anatase HfO2 [I41/amd] | DFT-PBEsol | lattice constant a: 3.973 Å | lattice constant c: 10.46 Å | density: 8.467 g/cm³ | mean distance to the nearest neighbour: 2.048 Å [experiment: HfO2 (phase not stated): density 10.108 g/cm³ (X-ray diffraction)]
tetragonal CaTiO3 (calcium titanate) [P4mm, #99] | DFT-PBEsol (remark: doubtful: it relaxed to a cell whose proportions differ from the given one's by over 8%) | volume: 12 Å³/atom [experiment: CaTiO3 (Pnma): volume 11.18 Å³/atom (diffraction)]
orthorhombic ordered TaSi0.5Ge0.5 [Pmmm, #47] | DFT-r2SCAN | lowest optical phonon at the zone centre (negative if imaginary): -95.03 cm⁻¹
orthorhombic AgFeF4 [Cmmm, #65], -1.5% uniaxial deformation along [100] | PBE+U | largest spin moment on one atom: 4.276 μB | energy relative to the unstrained cell: 1.013 meV/atom | uniaxial stress, positive in tension: -1.533 GPa